Computed values

WMoS4, sheet, -1% biaxial strain in its plane by DFT (PBE) → mean distance to the nearest neighbour 2.408 Å, height between the outermost atoms 3.157 Å, shortest distance from Mo to its first shell of neighbours 2.408 Å, longest distance from Mo to its first shell of neighbours 2.414 Å
α-BeI2 (Ibam) by PBE+D3(BJ) → lowest optical phonon at the zone centre (negative if imaginary) 44.17 cm⁻¹
ScNbVMo (Pm, #6) by PET-OMAD-S (machine-learned potential) → shear modulus (Hill average) 38.00 GPa, Young's modulus (Hill average) 104.2 GPa, Poisson's ratio (Hill average) 0.371, longitudinal speed of sound in a polycrystal 5.069 km/s, transverse speed of sound in a polycrystal 2.295 km/s, elastic Debye temperature 303.3 K
VMo2N3 (P63/mmc, #194) by revPBE → computed band gap 0.00 eV
CoNi3Si4 (R3, #146), (0001) plane strained biaxially by +1.5% by DFT (PBE) → strain normal to the (0001) plane -1.345 %
CsYCdSe3 (Cmcm, #63), (010) plane strained biaxially by -2% by PET-OMAD-S (machine-learned potential) → energy relative to the unstrained cell 5.555 meV/atom, mean in-plane stress, positive in tension -1.500 GPa
Zn2STe (R3m, #160) by DFT (PBEsol) → volume 23.5 Å³ per atom
HfGe2Si3N8 (C2, #5), (001) plane strained biaxially by -2% by r2SCAN meta-GGA (remark: doubtful) → hole mass (harmonic mean over directions) 1.455 m_e
A-type yttrium oxide by PET-OMat-S (machine-learned potential) (remark: without LO-TO splitting) → highest zone-center phonon frequency 485 cm⁻¹ [experiment: Y2O3 (Ia-3): highest zone-centre phonon 592 cm⁻¹ (powder, Raman)]
V4Au5 (I4/mmm, #139) by DFT (PBEsol) → density of states within about 0.2 eV of the Fermi level 0.787 states/eV per atom
MnFePtCo (Pmmm), -0.5% biaxial strain in the (100) plane by DFT (PBEsol) → computed band gap 0.00 eV
Cs2SnBrClI4 (I4mm, #107), (001) plane strained biaxially by +1.5% by MS2 → computed band gap 1.01 eV
YSc2InN4 (Pmm2, #25), (001) plane strained biaxially by +2% by PET-OMAD-S (machine-learned potential) → volume 12.7 Å³ per atom
CdHg4S5 (R3m, #160) by Stillinger-Weber (force field) (remark: without LO-TO splitting) → highest zone-center phonon frequency 368 cm⁻¹
PbGeSe2 (P4mm) by rVV10 → volume 27.6 Å³ per atom
HfTi3O8 (Pm, #6), (001) biaxial strain, ε∥ = +2%, ε⊥ = 0 by DFT (PBEsol) → hole mass (harmonic mean over directions) 2.304 m_e, energy relative to the unstrained cell 6.803 meV/atom, mean in-plane stress, positive in tension 3.845 GPa
GePbCSn (P3m1, #156) by DFT (PBE) → density of states within about 0.2 eV of the Fermi level 0.550 states/eV per atom, mean Fermi velocity 6.117 10⁵ m/s
NbP (I41md), +1% biaxial strain in the (001) plane by DFT (PBE) → energy relative to the unstrained cell 3.252 meV/atom, mean in-plane stress, positive in tension 3.543 GPa
trinickel boride (R-3c, #167) by PW91 (remark: without LO-TO splitting) → highest zone-center phonon frequency 663 cm⁻¹
In2GaAlO6 (R3, #146), (0001) plane strained biaxially by +0.8% by SevenNet-0 (machine-learned potential) → energy relative to the unstrained cell 1.683 meV/atom, mean in-plane stress, positive in tension 2.927 GPa
NaLiAl2S4 (C2221, #20) by DFT (PBEsol) → transverse speed of sound in a polycrystal 2.459 km/s, elastic Debye temperature 295.0 K
Li2AgF3 (C2/m) by SevenNet-0+D3(BJ) (machine-learned potential) → formation energy -2.23 eV per atom
Ir2Sb (Fm-3m, #225) by MACE-MPA-0 (machine-learned potential) → formation energy 0.17 eV per atom
PbTiCSn (P3m1, #156) by PET-OMat-S (machine-learned potential) → formation energy 0.47 eV per atom